Fe₃TmSi₂ in #59 by r2SCAN meta-GGA (remark: 4f levels left out) => calculated energy band gap 0.0 eV
pentavanadium octasulfide (V₅S₈) in #12 by HSE06 hybrid DFT => calculated energy band gap 1.0 eV
Pb15HfZr16O48 in Cm by HSE06 hybrid DFT => calculated energy band gap 0.0 eV
Ta₁₂RuBi₃O₃₆ in #1 by HSE06 hybrid DFT => calculated energy band gap 2.7 eV
Ag₃Dy₃As₄ in #220 by HSE06 hybrid DFT (remark: 4f levels left out) => calculated energy band gap 1.4 eV
LaBi3Te6 in R3m by r2SCAN+rVV10 => calculated energy band gap 0.8 eV
Gd₂PI₂ in #164 by HSE06 hybrid DFT => calculated energy band gap 0.0 eV
ScMnSi in Pnma by r2SCAN meta-GGA => calculated energy band gap 0.0 eV
alpha-VBiPbO₅ by r2SCAN meta-GGA => calculated energy band gap 3.1 eV
InZnAsTe in #31 by HSE06 hybrid DFT => calculated energy band gap 1.2 eV
Ca8Pt7SiF48 in R-3 by r2SCAN0 => calculated energy band gap 6.2 eV
La3ScO6 in Ia-3, no spin by r2SCAN meta-GGA => calculated energy band gap 2.9 eV
LaGaBiSb in C2221 by r2SCAN+rVV10 => calculated energy band gap 0.0 eV
Ti₆CuN₄ in #63 by HSE06 hybrid DFT => calculated energy band gap 0.0 eV
RuSn₇Zn₈Cu₁₆S₃₂ in #8 by r2SCANh => calculated energy band gap 1.2 eV
In2TeSe2 in I41md by r2SCANh => calculated energy band gap 2.3 eV
Zr₇GeV₁₆O₅₆ in #148 by HSE06 hybrid DFT => calculated energy band gap 4.0 eV
GaCd₂AgSe₂S₂ in #8 by DD-r2SCANH with spin-orbit coupling => calculated energy band gap 1.2 eV
Al3BC in P63/mmc by HSE06 hybrid DFT => calculated energy band gap 1.0 eV
Nb₂Tl₅S₄Br₉ in #71 by r2SCAN+rVV10 => calculated energy band gap 1.9 eV
Ta₃Pb₅O₁₂F in #176 by HSE06 hybrid DFT => calculated energy band gap 4.5 eV
Ta₃₁Li₃₂SiO₆₄ in #8 by HSE06 hybrid DFT => calculated energy band gap 1.0 eV
Sb₂S in #11 by HSE06 hybrid DFT => calculated energy band gap 0.0 eV
Si₂₄TeSe₄₇ in #1 by HSE06 hybrid DFT => calculated energy band gap 2.3 eV
Ga2Te3 in R-3c by r2SCAN+rVV10 => calculated energy band gap 0.0 eV; vs lab value: Ga2Te3 (F-43m): band gap = 1.1 eV (298 K)
double perovskite IrCeSr₂O₆ by r2SCANh => calculated energy band gap 1.0 eV; vs lab value: band gap = 0.3 eV (activation fit to high-temperature resistivity)
Mg₂SCl₂ in #164 by HSE06 hybrid DFT => calculated energy band gap 5.2 eV
HgAg₂GeSeS₃ in #8 by HSE06 hybrid DFT => calculated energy band gap 1.0 eV
ordered MgTe₀.₇₅Se₀.₂₅ in #115 by HSE06+D3 => calculated energy band gap 3.2 eV
InTmCa₂Se₅ in #36 by HSE06 hybrid DFT (remark: 4f levels left out) => calculated energy band gap 2.2 eV
PtLaO₃ in #14 by HSE06 hybrid DFT => calculated energy band gap 2.5 eV
Ca2Ga2GeO7 in Cmm2 by r2SCAN meta-GGA => calculated energy band gap 3.6 eV